When bulk CuInSe2 (I-42d) is measured, the band gap is 1.05 eV (optical absorption).
Q: What does DFT-PBE give for the alpha-copper indium diselenide(110) surface (8.3 Å film)?
A: The calculated bandgap is 0.60 eV.

Q: What does DFT-PBEsol give for HfZr2TiO8 in I-4?
A: The formation energy from the elements is -3.41 eV atom⁻¹.

Task: estimate the DFT-PBEsol result for a neutral O monovacancy (V_{O}) in B4 magnesia (36-atom cell, Mg-rich).
Answer: energy of formation 0.82 eV

Q: What does mBJ give for Cd4SeS2Te in Pm?
A: The calculated bandgap is 1.44 eV.

Task: estimate the DFT (LDA) result for B2 LuMg in #221.
Answer: N(E) within ~0.4 eV of E_F 0.958 states/eV per atom

Q: What does DFT-PBEsol give for a (11-20)-oriented surface of silver subfluoride (Ag2F) (4.4 Å film)?
A: The surface energy per unit area is 0.85 J/m^2.

As measured, HfSi2 (Cmcm) has a work function of 4.51 eV (298 K).
Q: What does DFT-PBE give for the (001) surface of C49 HfSi2 in Cmcm (7.3 Å film)?
A: The vacuum work function is 4.30 eV.

When GeSe (orthorhombic layered, Pnma) is measured, the ionisation energy is 5.48 eV (XPS).
Q: What does HSE06@PBE give for a 2D sheet of α-germanium monoselenide (2 layers)?
A: The ionisation energy is 5.02 eV.

Q: What does PBE0 give for a neutral Zn vacancy in K4ZnP2 in R-3m (under +1% of biaxial strain in the (0001) plane, 28-atom cell) (remark: doubtful)?
A: The calculated max. energy gap near E_F is 1.451 eV.

In the lab, bulk Ga2PAs (alloy, F-43m) shows a band gap of 2.0 eV (300 K).
Q: What does DFT-PBE give for the Ga2PAs(100) surface in #31 (3.9 Å film)?
A: The calculated bandgap is 1.75 eV.

Task: estimate the DFT (LDA) result for the AlMoTi2(110) surface in #225 (8.9 Å film).
Answer: N(E) within ~0.2 eV of E_F 1.003 states/eV per atom

Q: What does DFT-r2SCAN give for the (110) surface of TaNb3 in Fm-3m (7.0 Å film)?
A: The N(E) within ~0.2 eV of E_F is 1.293 states/eV per atom.

Q: What does DFT-PBEsol give for Pb substituting for Hf in HfZrCN in R3m (1 in 7)?
A: The lattice parameter a is 3.278 angstrom, the lattice parameter c is 15.97 angstrom, the average nearest-neighbor distance at the 6-coordinate dopant site is 2.472 angstrom and the ΔV/V (per-atom volumes) is 2.847 %.

Task: estimate the r2SCAN+D3(BJ) result for a 2D sheet of Sn3Se3S2O.
Answer: electron affinity (EA) 4.93 eV

Q: What does PBE+D3(BJ) give for an As-on-S substitution (As_{S}) (site 3 of 3) in MoTiS3Se in #156 (1 in 12)?
A: The lattice parameter a is 3.256 angstrom, the lattice parameter c is 11.94 angstrom, the average nearest-neighbor distance at the 3-coordinate dopant site is 2.595 angstrom and the ΔV/V (per-atom volumes) is 0.009 %.

Task: estimate the DFT-r2SCAN result for a S-on-N substitution (S_{N}) in cubic aluminum nitride in #216 (1 in 27).
Answer: substitution energy E_sub 3.92 eV